hexagonal NbPdGa (space group P6_3/mmc, hexagonal); SevenNet-0 (machine-learned potential); formation energy from the elements -0.49 eV/atom
tetragonal TiZn2Ge (space group P4/mmm, tetragonal); DFT (r2SCAN); volume 14.7 A^3/atom
cubic YOF (space group F-43m); MS2; calculated direct band gap 6.153 eV [experiment: YOF (R-3m): band gap 7.2 eV (powder)]
rhombohedral Zn3MoO6 (space group R3, rhombohedral); DFT (PBEsol); calculated VBM–CBM gap 1.79 eV
Sb3Se2 (space group R-3m), -2.4% biaxial strain in the (0001) plane; SevenNet-l3i5 (machine-learned potential); strain energy 6.460 meV atom⁻¹; average of the two in-plane principal stresses (tension taken as positive) -1.515 GPa
antifluorite K2O; DFT (PBEsol) (remark: without LO-TO splitting); highest optical phonon frequency at Γ 206 cm⁻¹
LiCaBr3 (space group R3c); DFT (PBEsol); static relative permittivity 8.7
MoPt3 (space group I4/mmm); DFT (r2SCAN); basal-plane ρe-ph at room temperature 12.01 micro-ohm cm; phonon contribution to the c-axis resistivity at room temperature 23.47 micro-ohm cm; electron-phonon interaction constant lambda 0.351; mean free path of electrons at room temperature 6.618 nm
Hf3VSi2 (space group Cmmm); PBEsol+DMFT; largest screened d-shell local moment in the paramagnetic phase 0.313 μB; max. d-shell μ_inst 1.834 μB; quasiparticle mass renormalisation 1.129
orthorhombic La2CuNi2 (space group Immm, orthorhombic); hybrid DFT (HSE06); volume 19.8 A^3/atom
Ta4Pd5Au (space group Cmmm); r²SCAN+rVV10; formation energy from the elements -0.28 eV/atom
monoclinic Rb2AuAgSe2 (space group C2/m, monoclinic); BEEF-vdW; electron effective mass m* 0.51 m_e